First-principles data

Q: What does r²SCAN+U give for the magnesium vanadium oxide Mg4VO5 (space group P-3m1, trigonal)?
A: The mass per unit volume is 4.01 g cm⁻³ and the energy above the lowest-energy combination of other phases is 2 meV per atom.

Task: estimate the r2SCAN result for CuBO2 (space group I-4m2).
Answer: V/N 8 Å³/atom

Q: What does r2SCAN give for the lithium vanadium sulfide LiVS2 (space group C2/m, monoclinic)?
A: The G-modulus is 47 GPa and the Young's modulus is 115 GPa.

Q: What does r²SCAN+rVV10 give for the potassium rhenium nitride K2ReN3 (space group Cmcm, orthorhombic)?
A: The bulk modulus is 43 GPa.

Q: What does PBEsol give for ZrNb2W (space group Fm-3m)?
A: The net magnetization is 0.0 μB per atom.

Q: What does r2SCAN give for the (110) surface of zinc antimonide ZnSb2 (space group C2/c, monoclinic)?
A: The E_surf is 0.5 J/m².

Q: What does r²SCAN+U give for the holmium copper oxide HoCuO3 (space group Pnma, orthorhombic)?
A: The bulk modulus is 149 GPa.

Q: What does r²SCAN+rVV10 give for (NO)(BF4) (space group Pnma, orthorhombic)?
A: The mass per unit volume is 2.47 g cm⁻³, the energy above the lowest-energy combination of other phases is -76 meV per atom and the cohesive energy per atom is 4.57 eV per atom.
In the lab, it shows a density of 2.185 g/cm³ (rhombic, 298 K).

Q: What does r²SCAN+rVV10 give for SnGeS2 (space group P21/m)?
A: The mass per unit volume is 4.63 g cm⁻³, the energy above the lowest-energy combination of other phases is 30 meV per atom and the cohesive energy per atom is 3.80 eV per atom.

Q: What does r2SCAN give for Y3AlGeSi4 (space group I41md)?
A: The mass per unit volume is 4.41 g cm⁻³, the energy above the lowest-energy combination of other phases is 97 meV per atom, the cohesive energy per atom is 4.85 eV per atom and the D(E_F) is 0.33 per eV per atom.

Q: What does HSEsol give for Mg4As2Te (space group Fd-3m, cubic)?
A: The calculated minimum vertical gap between the valence and conduction bands is 1.79 eV, the calculated E_g (with SOC) is 1.68 eV, the mass per unit volume is 3.44 g cm⁻³ and the energy above the lowest-energy combination of other phases is 23 meV per atom.

Q: What does r2SCAN give for BeAl9BO16 (space group R3m, rhombohedral)?
A: The G-modulus is 125 GPa and the Young's modulus is 311 GPa.

Q: What does r2SCAN give for the yttrium arsenide YAs (space group P6_3/mmc, hexagonal)?
A: The V/N is 25 Å³/atom.
Measurements on YAs (Fm-3m) find a volume of 24.21 Å³/atom (diffraction).

Q: What does r²SCAN+rVV10 give for the lutetium zinc gold telluride LuZn2AuTe4 (space group R3m, rhombohedral)?
A: The formation energy per atom is -0.7 eV per atom.

Task: estimate the r2SCAN result for MgGaSiN3 (space group Cc) (remark: without LO-TO splitting).
Answer: highest-frequency Γ mode without LO–TO splitting 888 cm^-1

Q: What does HSE06 give for RbBa2TiO4F (space group I4/mcm)?
A: The calculated minimum vertical gap between the valence and conduction bands is 5.34 eV.

Task: estimate the r²SCAN+rVV10 result for NiAs-type MgSe.
Answer: aa component of the lattice thermal conductivity tensor at 300 K (BTE with r2SCAN force constants) 4.70 W/(m·K), phonon thermal conductivity along b at 300 K from r²SCAN Boltzmann transport calculations 4.70 W/(m·K), phonon thermal conductivity along the c axis at 300 K from r2SCAN Boltzmann transport calculations 6.79 W/(m·K), mean free path above which phonons carry half of the heat at 300 K (Boltzmann transport, r²SCAN) 12.6 nm, Tr(κ_L)/3 of the isotopically pure material at 300 K (BTE, r2SCAN functional) 5.59 W/(m·K) and τ_4ph⁻¹/τ_tot⁻¹ for heat-carrying modes (r2SCAN-BTE, T = 300 K) 8.5 %

Task: estimate the the Boltzmann equation for a metal (r²SCAN, scaled by Ziman's formula, with PBEsol's spin-orbit correction) result for the hafnium zirconium carbide Hf3ZrC4 (space group Cmmm, orthorhombic).
Answer: Ziman resistivity ρ_e-ph at T = 77 K (r²SCAN plus SOC correction, if any) 1.05 uOhm cm

Task: estimate the Boltzmann equation in r²SCAN result for BaGe2As2 (space group P42mc) (temperature: 300).
Answer: isotropic average of the lattice thermal conductivity tensor at 300 K (Boltzmann transport, r2SCAN meta-GGA) 1.56 W/(m·K), minimum over directions of the lattice thermal conductivity κ_l at 300 K from r2SCAN Boltzmann transport 1.54 W/(m·K), anisotropy factor κ_lat(max)/κ_lat(min) at T = 300 K from the BTE with the r2SCAN meta-GGA 1.02, mean phonon Γ/ω at 300 K (r2SCAN BTE) 1.56 % and ratio of coherence conductivity κ_c to total lattice thermal conductivity κ_L at 300 K (BTE with the r2SCAN functional) 8.42 %

Task: estimate the perturbation theory (r²SCAN) result for the strontium tin iodide Sr3SnI2 (space group C2/c, monoclinic).
Answer: ion-clamped dielectric constant passed to AMSET 8.6

Task: estimate the r2SCAN result for the yttrium zinc sulfide Y4ZnS3 (space group I4/mmm, tetragonal).
Answer: V/N 22 Å³/atom

Task: estimate the r2SCAN result for the potassium zinc gallium phosphide KZnGa3P4 (space group R3m, rhombohedral).
Answer: V/N 21 Å³/atom

Q: What does r2SCAN give for the (001) surface of CuB3SeS3 (space group C2/m, monoclinic) (remark: may be polar)?
A: The E_surf is 0.4 J/m².

Task: estimate the r2SCAN result for the (120) surface of manganese iron arsenide Mn4FeAs4 (space group I4/m, tetragonal).
Answer: E_surf 0.6 J/m²